First-principles data

1. lithium orthothioborate (Pnma): r2SCAN meta-GGA computed band gap 3.47 eV
2. SrPt7(SO4)8 (P-1), (010) surface: r2SCAN meta-GGA (remark: may be polar) surface energy 0.65 J/m²
3. Zr2TiN (C2221): r2SCAN meta-GGA formation energy -1.01 eV per atom
4. Zr3Al2 (P42/mnm): r2SCAN+rVV10 formation energy -0.44 eV per atom; vs expt.: formation enthalpy -245 kJ/mol (tetragonal Al2Zr3 type (tP20), 298 K, solution calorimetry in liquid Al)
5. Mg2Si (Pnma), interstitial Be: r2SCAN meta-GGA binding energy of one added Be atom -1.18 eV, volume that one added Be atom takes up 12.5 Å³, change of the cell's net moment with one Be atom added 0.00 μB
6. Sc4GaS6 (Cmcm): r2SCAN+rVV10 volume 19.9 Å³ per atom
7. Sr3AlAs3 (Cmce), neutral Al monovacancy, Al-rich regime: r2SCAN meta-GGA formation energy 3.33 eV
8. Nb2B3 (Cmcm), dilute S solute: r2SCAN meta-GGA heat of solution of S 2.64 eV, heat of solution of S at saturation 3.99 eV, change of volume by one atom of S 1.6 Å³
9. Na2Mo3Te3O16 (C2): HSE06 hybrid DFT computed band gap 3.57 eV; vs expt.: band gap 2.95 eV
10. TaWB (Cm): r2SCAN meta-GGA magnetic moment 0.00 μB per atom
11. Y16Bi15MnO48 (P1): r2SCAN meta-GGA (remark: the magnetic order is undecided) magnetic moment 0.05 μB per atom
12. ordered GeTe0.5Se0.5 (Pm), H interstitial defect: the study of a defect (r2SCAN+rVV10, against HSE06's band edges) defect's formation energy in mid-gap, under the growth that favours it 1.30 eV
13. covellite CuS (P63/mmc): r2SCAN meta-GGA density 4.74 g/cm³, cohesive energy 3.70 eV/atom, states at Fermi level 0.281 per eV per atom; vs expt.: density 4.6 g/cm³ (288 to 298 K), cohesive energy 668 kJ/mol (heats of formation)
14. C40 tantalum disilicide, (20-21) surface: r2SCAN meta-GGA work function 4.43 eV; vs expt.: TaSi2 (P6222): work function 4.71 eV (298 K)
15. Sr4Al6O12S (I-43m): PBEsol ΔSCF, scaled to measurement estimated energy of Ce³⁺'s lowest 4f-5d absorption 3.88 eV
16. HfNi12Ga3 (P4/mmm): r2SCAN meta-GGA density 9.89 g/cm³, energy above competing phases 4 meV/atom, cohesive energy 4.75 eV/atom, states at Fermi level 0.56 per eV per atom
17. TiCo4Be3 (P4/mmm): the RPA on formation and cohesion (on r2SCAN's orbitals) cohesive energy by the RPA 4.18 eV per atom
18. NaCl-type PaAs: r2SCAN meta-GGA shear modulus 64 GPa, Young's modulus 163 GPa
19. monoclinic cadmium orthotellurate: HSE06 hybrid DFT computed band gap 2.44 eV
20. Ba3SnO (Imma): HSE06 hybrid DFT magnetic moment 0.00 μB per atom
21. Ba2MnO4 (I4/mmm): r2SCAN meta-GGA elongation of the equilibrium shape 1, flatness of the equilibrium shape 2.084, share of the equilibrium shape on its main form of face 52 %, mean surface energy of the equilibrium shape 0.59 J/m², formation energy of a 5 nm particle -2.576 eV per atom
22. ZrIr2 (Fd-3m): r2SCAN meta-GGA volume 16.8 Å³ per atom; vs expt.: volume 16.61 Å³/atom (diffraction)
23. GdThSb2 (R-3m): r2SCAN+rVV10 mean energy of a set of vacancies 2.25 eV
24. normal spinel magnesium gallate: HSE06 hybrid DFT volume 10.3 Å³ per atom